Volume: theory against experiment

### AgHgSBr (Pmma)
| source | value | notes |
|---|---|---|
| measured | 26.49 Å³/atom | diffraction |
| r2SCAN+D3 | 26.27 Å³/atom | calculated |
| HSE06+D3 | 25.91 Å³/atom | calculated |
| PBE | 28.46 Å³/atom | calculated |
| r2SCAN+D4 | 26.51 Å³/atom | calculated |
| r2SCAN+rVV10 | 26.06 Å³/atom | calculated |

### Bi2Ti4O11 (C2/m)
| source | value | notes |
|---|---|---|
| measured | 12.24 Å³/atom | diffraction |
| r2SCAN | 12.2 Å³/atom | calculated |
| r2SCAN+rVV10 | 12.07 Å³/atom | calculated |
| HSE06 | 12.13 Å³/atom | calculated |
| PET-OMAD-S (machine-learned potential) | 12.07 Å³/atom | calculated |
| PBEsol | 12.09 Å³/atom | calculated |
| r2SCANh | 12.09 Å³/atom | calculated |
| CAM-B3LYP | 12.18 Å³/atom | calculated |
| LDA | 11.8 Å³/atom | calculated |

### Ba2FeSbS5 (Pnma)
| source | value | notes |
|---|---|---|
| measured | 26.59 Å³/atom | 293 K, diffraction |
| r2SCAN+rVV10 | 26.48 Å³/atom | calculated |

### olivine-type LiScSiO4
| source | value | notes |
|---|---|---|
| measured | 10.70 Å³/atom | diffraction |
| HSE06 | 10.69 Å³/atom | calculated |
| r2SCAN+rVV10 | 10.56 Å³/atom | calculated |
| r2SCAN | 10.67 Å³/atom | calculated |